Calculated properties

KGeH3 (R3m)
functional: HSE
calculated smallest direct gap: 3.78 eV

O5 V2 (Cc)
functional: r²SCAN
net spin moment: 0.00 μB/atom

YOI (P4/nmm)
functional: r²SCAN
net spin moment: 0.00 μB/atom

Li1 Pt1 Sb1 (Pnma)
functional: r²SCAN
E$_{f}$: -0.63 eV/atom

Au2 Sc1 (I4/mmm)
functional: anisotropic Eliashberg theory in r²SCAN
anisotropic Eliashberg T$_{c}$ (r2SCAN): 0.0 K

Bi2 Cs1 S4 Tl1 (P2/m)
functional: r²SCAN
CBM effective mass: 0.28 m₀

Br1 Zr1 (R$\bar{3}$m)
functional: r²SCAN, from the Fermi surface
average plasma frequency: 0.53 eV

Cu6 P5 Sr2 (I4/mmm)
functional: r²SCAN+rVV10
mean atomic volume: 15.6 Å3/atom
expt.: volume = 16.06 Å³/atom (293 K, diffraction)

Cd1 I2 O6 (P2$_{1}$)
functional: GGA-PBEsol
calculated density: 5.44 g/cc
expt.: Cd1 I2 O6 (phase not stated): density = 6.43 g/cm³ (298 K)

Ag1 I1 Li4 (R$\bar{3}$m)
functional: r²SCAN+rVV10, from the optical spectrum
ħω_p (Drude): 3.34 eV

Rb4BaAs2Se (I4/mcm)
functional: HSE
calculated E$_{g}$: 1.07 eV

F2 Hg3 Te2 (I2$_{1}$3)
functional: r²SCAN+rVV10
mean atomic volume: 25.3 Å3/atom

Pb2 Tl1 Yb2 (Cmmm)
functional: r²SCAN
mean atomic volume: 28.1 Å3/atom

As1 Ba1 Li1 (P$\bar{6}$m2)
functional: r²SCAN+rVV10
DOS effective mass of electrons m$_{de}$: 0.29 m₀
m*$_{e}$ along the lightest axis: 0.10 m₀
heaviest principal electron mass: 0.56 m₀
splitting between the lowest and next conduction bands at the conduction band minimum: 1.70 eV
hole DOS mass: 0.57 m₀
m$_{h}$* along the lightest direction: 0.11 m₀

Bi2 S3 (P$\bar{3}$m1), temperature: 300, bands: hse06, carriers: electrons, doping: 19
functional: perturbation theory (r²SCAN)
clamped-ion permittivity ε$_{∞}$ used for AMSET transport calculations: 10.8

Ni2 O6 W1 Zn1 (R3)
functional: r²SCAN
net spin moment: 0.00 μB/atom

β-PbF$_{2}$
functional: r²SCAN
calculated E$_{g}$: 4.93 eV
expt.: band gap = 5.0 eV (CaF2 type, approximate)

CuAlGeTe4 (I-4)
functional: HSE
calculated smallest direct gap: 1.33 eV

alpha-TeO$_{2}$
functional: r²SCAN+D4
calculated E$_{g}$: 3.45 eV
expt.: optical gap = 3.5 eV

Cs2SrH2F2 (I4/mmm)
functional: r²SCAN+rVV10, harmonic
r2SCAN frequency of the lowest optical mode at Γ (negative values denote imaginary frequencies): 47 1/cm
highest Γ-point phonon frequency without LO-TO splitting (r2SCAN): 941 1/cm
softest cell-doubling zone-boundary phonon in r2SCAN (imaginary frequencies given as negative): 20 1/cm
frequency of the leading phonon instability in r²SCAN (negative, 0 if no mode is unstable): 0 1/cm
highest lattice vibrational frequency from the r2SCAN meta-GGA: 998 1/cm
⟨ω$_{ph}$⟩ (r2SCAN): 260 1/cm

rhombohedral perovskite KNbO$_{3}$
functional: r²SCAN
maximum thickness-shear electromechanical coupling coefficient k²: 89.7 %

Co1 Ge2 La1 (R$\bar{3}$m)
functional: r²SCAN
calculated density: 7.37 g/cc
energy relative to the most stable decomposition products: 92 meV per atom
cohesive energy of the solid: 4.66 eV/atom
DOS at E$_{F}$: 0.57 per eV per atom

Ac1 Cs1 Ge1 Se4 (P2$_{1}$)
functional: r²SCAN
E$_{f}$: -1.45 eV/atom

Ag3 Cs2 I7 (Pm), gap: HSE06, wavelength: 589, thickness: 500
functional: r²SCAN with spin-orbit coupling, by independent particles and with the shift to HSE06's gap, at long wavelengths
zero-frequency IPA refractive index n(0) including spin–orbit interaction: 2.33
independent-particle birefringence in the long-wavelength limit including SOC: 0.979